LDA run on MgCdPb2O4 (P4mm) finished: calculated bandgap energy = 0.94 eV
LAK run on ZrGeO4 (I41/a) finished: calculated bandgap energy = 4.62 eV
HSE06@PBE run on GeSi5C6 (P3m1), -1.5% uniaxial strain along [11-20] finished: calculated bandgap energy = 2.43 eV
PBE run on monoclinic Ge2SiN4 (Pm) finished: calculated bandgap energy = 3.00 eV
HSEsol run on lonsdaleite (C) (P63/mmc) finished: calculated bandgap energy = 4.30 eV; vs observed: C (diamond, Fd-3m): band gap 5.33 eV (298 K)
LDA run on tetragonal CSi9 (I-4) finished: calculated bandgap energy = 0.67 eV
GW (G0W0 from PBE) run on hexagonal La2SSe2 (P-6m2), (10-10)-plane biaxial strain: +1.2% finished: calculated bandgap energy = 2.00 eV
LAK run on orthorhombic lead tungsten oxide PbWO5 (Pmm2), P = 8 GPa finished: calculated bandgap energy = 0.81 eV
HSE06@PBE run on monoclinic cesium mercury bromide Cs2HgBr4 (P2_1) finished: calculated bandgap energy = 3.55 eV
PBEsol run on monoclinic indium gallium aluminum antimonide In3GaAl2Sb6 (Cm), +2.4% strain along the [100] axis, no transverse cell relaxation finished: calculated bandgap energy = 0.00 eV
LDA run on orthorhombic scandium niobium oxide ScNbO4 (Cmmm), under +3.6% shear between [100] and [001] finished: calculated bandgap energy = 2.07 eV; vs observed: unstrained ScNbO4 (monoclinic wolframite-type, P2/c): band gap 4.8 eV (powder, UV-vis diffuse reflectance)
PBE0@PBE run on aphthitalite (K1.5Na0.5SO4), P = 5 GPa finished: calculated bandgap energy = 8.93 eV